First-principles data

Calculations on TlBa2PrCu2O7 (P4/mmm) with DFT-r2SCAN yield an elastic shear modulus of 57.6 GPa, a modulus of elasticity in tension of 148 GPa, a Poisson's ratio (μ) of 0.28, a ρ_calc of 7.43 g cm⁻³, an inverse volume compressibility of 111 GPa and an elastic anisotropy (universal index) of 0.18.
Calculations on CoIrRh₂ (Cm) with DFT-r2SCAN yield a volume of 13.3 A^3/atom.
With DFT-HSE06, we obtain for RbLi2Cd2F7 (I4/mmm) a calculated bandgap of 5.44 eV.
With DFT-r2SCAN, we obtain for BiPd₂Ti (P4/mmm) a ρλ along the worst axis of 15.5 ×10⁻¹⁶ Ω m².
Calculations on B₆Fe₅ (Cmmm) with DFT-r2SCAN yield a partial DOS of Fe 3d states at EF per eV and Fe atom of 0.87 and a partial DOS of B 2p states at EF per eV and B atom of 0.11.
Calculations on ordered IrGe₀.₂₅Si₀.₇₅ (Pm) with DFT-r2SCAN yield a N(EF) of 0.46 per eV per atom.
With DFT-r2SCAN, we obtain for Hf3TiN4 (R-3m) a partial DOS of Hf 5d states at EF per eV and Hf atom of 0.39, a partial DOS of Ti 3d states at EF per eV and Ti atom of 0.90 and a partial DOS of N 2p states at EF per eV and N atom of 0.097.
With DFT-r2SCAN, we obtain for RbNa2Pa2O7 (I4/mmm) a total magnetic moment per atom of 0.07 Bohr magnetons per atom.
With r²SCAN shifted to the HSE06 gap, we obtain for PbFCl-type FNdSe (remark: 4f levels left out) a calculated absorption edge offset above Eg of 0.40 eV, a direct-transition absorption onset at α = 10 × 10⁴ cm⁻¹ of 3.84 eV, a direct absorption coefficient at 589 nm of 0.84 per μm and a theoretical maximum power conversion efficiency of a 0.5 μm thick solar cell from direct absorption of 17.2 %.
Calculations on RhSn₈Sr₂ (P4/mmm) with DFT-r2SCAN yield a hyperbolic spectral bandwidth Δ(ħω) of 0.00 eV and an average interband contribution to Im(ε) in the 800–2500 nm range of 78.
Calculations on AgNi₂Sc₅ (I4/mcm) with DFT-r2SCAN yield a volume of 19.4 A^3/atom.
Calculations on W2MoSe2S4 (P3m1) with r²SCAN+rVV10 shifted to the HSE06 gap yield a refractive index for 589 nm light polarised normal to the c axis of 4.79 and a refractive index along the c axis at 589 nm of 3.05.
Calculations on BaO₁₄P₄Sc₂ (P-1) with DFT-r2SCAN yield an electron effective mass along b of 5.7 m_0, a conduction-band effective mass at 7° from the c axis of 12 m_0 and an effective mass of electrons at an angle of 2° to the normal of the (100) plane of 26 m_0.
With DFT-r2SCAN, we obtain for GaO₆SnTa (P-31c) an energy separation ΔE to the next valence band of 0.00 eV.
Calculations on InPSr (P3m1) with r²SCAN+rVV10 yield an E_form of -0.83 eV/atom.
With r²SCAN+rVV10, we obtain for C₁₀H₁₀ClNO₄ (P2₁/m) an electron occupation of the 2p subshell per carbon atom of 2.6, a DOS-weighted average of E − E_VBM over occupied C 2p states of -4.56 eV, an electron occupation of the 1s subshell per hydrogen atom of 0.6, a DOS-weighted average of E − E_VBM over occupied H 1s states of -6.05 eV, an electron occupation of the 2p subshell per oxygen atom of 4.7 and a DOS-weighted average of E − E_VBM over occupied O 2p states of -3.10 eV.
With DFT-r2SCAN, we obtain for Pr3InO (Pm-3m) (remark: 4f levels left out) a calculated bandgap of 0.00 eV.
Calculations on Ag₂I₈InPa (P-1) with r²SCAN+rVV10 yield an E_form of -0.67 eV/atom.
With r²SCAN+rVV10, we obtain for C18H13BrS (P-1) an energy separation ΔE to the next valence band of 0.12 eV.
With DFT-r2SCAN, we obtain for YInSn2 (I4/mmm) an electric field gradient (EFG) Vzz at yttrium nuclei of -2.05 ×10²¹ V/m², a η of the EFG at Y of 0.00, an electric field gradient (EFG) Vzz at indium nuclei of 13.6 ×10²¹ V/m², a η of the EFG at In of 0.00, a magnitude of the In quadrupole coupling constant of 255 MHz and a highest NQR transition frequency for In of 42.4 MHz.
Calculations on Ag₄MgO₆ (R-3m) with DFT-r2SCAN yield a pressure coefficient of the band gap dE_g/dP of -22.9 meV/GPa, a calculated ∂Eg/∂(ln V) of 1.43 eV, a calculated logarithmic volume derivative of the minimum direct bandgap of 1.41 eV and an inverse volume compressibility of 62.4 GPa.
With DFT-r2SCAN, we obtain for CrIn₅Sr (P4/mmm) a hyperbolic spectral bandwidth Δ(ħω) of 0.00 eV and an average interband contribution to Im(ε) in the 800–2500 nm range of 51.
With DFT-r2SCAN, we obtain for AgS₇SiSm₃ (P6₃) an average Bader charge of Ag of 0.23 e, an average Bader charge of Sm of 1.98 e, an average Bader charge of Si of 2.71 e and an average Bader charge of S of -1.27 e.
With DFT-r2SCAN, we obtain for F₆Ge₂RbTl (C2/c) a calculated direct band gap of 3.73 eV and a calculated band gap with SOC of 3.49 eV.
With r²SCAN+rVV10, we obtain for K₂Se₃Zr (Cmcm) an E_form of -1.56 eV/atom.
With DFT-r2SCAN, we obtain for the 119Sn Mössbauer spectrum of AuIn₈Sn₂ (C2/m) an isomer shift at Sn nuclei (CaSnO₃ or SnO₂ standard) of 2.57 mm/s, a QS(Sn) of 0.45 mm/s, an electric field gradient (EFG) Vzz at tin nuclei of -5.12 ×10²¹ V/m² and a η of the EFG at Sn of 0.65.
With r²SCAN+U, we obtain for helvite (Be₃Mn₄O₁₂SSi₃) a volume of 12.4 A^3/atom. In experiments on it, the volume is 12.14 Å³/atom (diffraction).
Calculations on AgIrLa₂Mg₄ (Amm2) with DFT-r2SCAN yield an intraband plasma frequency of 2.83 eV, an rms band velocity at the Fermi level of 3.83 ×10⁵ m/s, a product of resistivity and mean free path of 25.7 ×10⁻¹⁶ Ω m², a lowest free-carrier plasma energy of 1.74 eV, a max. plasma freq. of 3.93 eV and an electrical resistivity times electron mean free path (ρ·λ) for transport along the best axis of 14.1 ×10⁻¹⁶ Ω m².
With DFT-r2SCAN, we obtain for B₂CaPt₅ (Immm) an E_form of -0.56 eV/atom.
Calculations on β-silver metavanadate (Cm) with DFT-r2SCAN yield an electron occupation of the 4d subshell per silver atom of 9.8, a DOS-weighted average of E − E_VBM over occupied Ag 4d states of -1.77 eV, an electron occupation of the 3d subshell per vanadium atom of 2.9, a DOS-weighted average of E − E_VBM over occupied V 3d states of -4.19 eV, an electron occupation of the 2p subshell per oxygen atom of 4.8 and a DOS-weighted average of E − E_VBM over occupied O 2p states of -3.58 eV.
Calculations on Gd₂HfO₅ (C2/c) with r²SCAN shifted to the HSE06 gap yield a refractive index n (λ → ∞) of 1.97, a high-frequency dielectric constant of 3.90, a refractive index at 589 nm of 2.01, a Δn (long-wavelength limit) of 0.059, an optical birefringence at 589 nm of 0.062 and a νd of 44.
Calculations on MnO₆PtSr₂ (I4/m) with r²SCAN+U yield a ρ_calc of 7.31 g cm⁻³.